Computed values

When MgAg2SnS4 (P-42m) (-2% biaxial strain in the (001) plane) is calculated with PBEsol, the atomic volume is 23 Å^3/atom.

When InGa3Sb4 (Pmm2) is calculated with PET-OMat-S (machine-learned potential), the bulk modulus K is 41 GPa.

When Ca2RuZn3 (R-3m) is calculated with TPSS, the atomic volume is 18 Å^3/atom.

We ran PET-OMat-S (machine-learned potential) on zinc-blende mercuric telluride (+2% uniaxial strain along [111]) and found that its elastic strain energy is 2.789 meV per atom and its applied uniaxial stress (σ > 0 for tension) is 1.121 GPa.

We ran PBEsol on Co3Sn2Ge2 (Immm) and found that its DOS within ~0.2 eV of E_F is 0.703 states/eV per atom, its spin polarization near the Fermi level is -19.60 % and its highest spin magnetic moment among all atomic sites is 0.272 μB.

We ran r2SCAN+SOC on Y3Lu3Ru4In2 (I4/mmm) and found that its atomic volume is 21 Å^3/atom.

When CsCl-type KH (Pm-3m) (-2.4% biaxial strain in the (001) plane) is calculated with r²SCAN, the atomic volume is 18 Å^3/atom. When unstrained KH (Fm-3m) is measured, the volume is 23.15 Å³/atom (diffraction).

We ran PBEsol on TiCu3Ga4 (P4/mmm) and found that its single-crystal elastic constant C33 is 146.3 GPa, its single-crystal elastic constant C44 is 34.81 GPa, its VRH Poisson's ratio is 0.364, its polycrystalline longitudinal elastic wave velocity v_l is 4.717 km/s, its isotropic aggregate V_S is 2.179 km/s and its Θ_D (elastic) is 305.3 K.

When TaMo8 (I4/mmm) is calculated with r²SCAN, the unit cell dimension a is 9.498 Å, the unit cell dimension c is 3.165 Å, the ρ is 11.03 g cm⁻³, the mean nearest-neighbour distance is 2.718 Å, the minimum distance from Ta to its nearest neighbors is 2.767 Å and the longest Ta bond length in the first coordination shell is 2.767 Å.

We ran LDA on AgAl (P213) and found that its calculated band gap is 0.0 eV.

When Pt3Au2Cu (P-3m1) is calculated with EAM (force field) (remark: without LO-TO splitting), the highest phonon wavenumber at q = 0 (without LO–TO splitting) is 229 cm⁻¹.

We ran DSH on ordered In0.8Ga0.2P0.8As0.2 (I-4m2) and found that its calculated band gap is 1.3 eV.

When ordered Cd0.25Zn0.75S0.75Te0.25 (P3m1) is calculated with r2SCAN+D4, the atomic volume is 23 Å^3/atom.

When ordered NaGaS1.5Se0.5 (R3m) is calculated with HSE06+D3(BJ), the calculated band gap is 0.0 eV.

When BaMnGe (P4/nmm) (-1% biaxial strain in the (100) plane) is calculated with PBEsol (remark: doubtful: this method may have relaxed the cell to another structure than the given one), the atomic volume is 27 Å^3/atom. In experiments on unstrained BaMnGe (P4/nmm), the volume is 26.93 Å³/atom (diffraction).

When BiGaO3 (Pmc21) is calculated with SevenNet-l3i5+D3(BJ) (machine-learned potential), the ΔH_f is -1.6 eV per atom.